Simulation summary

With DFT (r2SCAN), we obtain for CuAl3 in C2/m a V/N of 14.7 A^3/atom.
Calculations on Pb2CdBr6 in P3m1 with rev-vdW-DF2 yield an incompressibility of 17 GPa.
With PET-OMat-S (machine-learned potential), we obtain for NbWAs2P2 in Cm (+3% uniaxial strain along [001], other dimensions held) an E_strain of 11.49 meV/atom and a uniaxial stress σ (positive in tension) of 7.244 GPa.
Calculations on HfSnO₄ in P4̄m2, #115 with DFT (PBE) yield a V/N of 11.6 A^3/atom.
With mBJ, we obtain for GeSi₂O₆ in C222, #21 a computed energy band gap of 7.33 eV.
With r2SCAN+D3(BJ), we obtain for CuGaI₄ in P2/m, #10 (under an applied pressure of 4.5 GPa) a V/N of 27.1 A^3/atom. In experiments on CuGaI4 (I-4) at ambient pressure, the volume is 35.91 Å³/atom (diffraction).
Calculations on ZrRu₃C in Pm3̄m, #221 with DFT (PBE) yield a wavenumber of the lowest-lying optical phonon at the Brillouin zone centre (negative if imaginary) of 156.7 cm⁻¹.
Calculations on zinc-blende cadmium(II) selenide in F4̄3m, #216 ((001)-plane biaxial strain: -1%) with MACE-MPA-0 (machine-learned potential) (remark: without LO-TO splitting) yield a highest-frequency Γ mode without LO–TO splitting of 150 cm⁻¹. Experiment gives unstrained CdSe (zincblende, F-43m) a zone-centre TO phonon of 169 cm⁻¹ (300 K).
Calculations on Hf₂ZrTiSe₈ in I4̄2m, #121 with DFT (PBEsol) yield a heat of formation of -1.01 eV/atom.
With MACE-MPA-0 (machine-learned potential), we obtain for Co₃Pt₃Fe₂ in R3m, #160 a heat of formation of 0.02 eV/atom.
Calculations on IrRuNi₆Si₈ in Pm, #6 with MACE-MPA-0 (machine-learned potential) (remark: without LO-TO splitting) yield a highest-frequency Γ mode without LO–TO splitting of 398 cm⁻¹.
Calculations on Tl2CO in P3m1 with DFT (LDA) yield a density of states within about 0.2 eV of the Fermi energy of 0.223 states/eV per atom and a mean carrier speed at the Fermi energy of 4.333 10⁵ m/s.
With PET-MAD-S 1.6+D3(BJ) (machine-learned potential), we obtain for HfZr₃O₈ in P4̄m2, #115 (uniaxial [110] strain of +2%) a V/N of 11.3 A^3/atom.
Calculations on α-LiH₂N (-4.5% biaxial strain in (110), no Poisson relaxation) with DFT (PBEsol) yield an E_strain of 7.702 meV/atom and a half-trace of the in-plane stress tensor (compression negative) of -3.962 GPa.
Calculations on Dy₂MnIr₅B₂ in P4/mbm, #127 with DFT (PBE) yield a heat of formation of -0.65 eV/atom.
Calculations on Sr₂ZrTiO₆ in I4/m, #87 with hybrid DFT (HSE06) yield a computed energy band gap of 4.27 eV.